crystal; space group; case; functional; atomic volume [Å3/atom]; measured
Sc2TaGa2; I41/amd; -; PBE; 20; -
Cr3F7; P2/c; -; r2SCAN+U; 14; -
Sr4MnO5; Pmmm; -; r2SCAN; 16; -
CaMnI4; C2/m; -; r2SCAN+rVV10; 37; -
SrZnB2O5; Ima2; -; PBE; 12; -
La4BiO4I; Pmmn; -; r2SCAN+rVV10; 23; -
wurtz-stannite Li2CdSiS4; -; -; HSEsol; 20; -
CdSiAs2; P-4m2; -; r2SCAN+rVV10; 24; -
LiHfZr3Cl4; R-3m; -; r2SCAN+D4; 21; -
RuNF2; C2221; -; r2SCAN; 12; -
Li3TiCl6; Pmma; -; r2SCAN; 20; -
SbPS4; I41; -; PBE; 32; SbPS4 (P-1): volume = 25.58 Å³/atom (293 K, diffraction)
Sc2Al3Si; Pmma; -; r2SCAN; 18; -
GdHS; P-6m2; -; r2SCAN; 16; -
MoF3; R-3c; -; HSE06; 16; volume = 14.10 Å³/atom (diffraction)
KAsS2; Cc; -; r2SCAN; 30; -
Cs2GeBr6; Fm-3m; -; r2SCAN+rVV10; 33; -
ScTiCu4; F-43m; -; r2SCAN; 14; -
RbMgSb; P4/nmm; -; r2SCAN+rVV10; 33; -
rhombohedral Bi2Se3; R-3m; -; HSE06+D3; 30; volume = 28.38 Å³/atom (diffraction)
K2GeSi; C2/c; -; r2SCAN; 32; -
Rb2Ni3O4; Fddd; -; r2SCAN+rVV10; 15; -
KCoO2; C2/c; -; r2SCAN+U; 17; KCoO2 (P4/nmm): volume = 14.36 Å³/atom (diffraction)
Mo3SI4; C2/m; without spin polarization; r2SCAN; 35; -
Ta2RhB2; P4/mbm; without spin polarization; PBE; 12; -
NiAs-type NiTe; -; -; PBEsol; 18; volume = 18.15 Å³/atom (diffraction)
(AsHCl2)(PHCl2); P1; -; r2SCAN+D4; 24; -
WMoO6; P2/c; -; HSE06; 14; -
LiYTe2; P3m1; -; r2SCAN; 32; -
LaPt3; P63/mmc; -; r2SCAN; 19; LaPt3 (Pm-3m): volume = 16.91 Å³/atom (diffraction)
PrPt2B; P6222; -; PBE; 18; -
HfMoO4(TeO3); P21/m; -; r2SCAN+D4; 17; -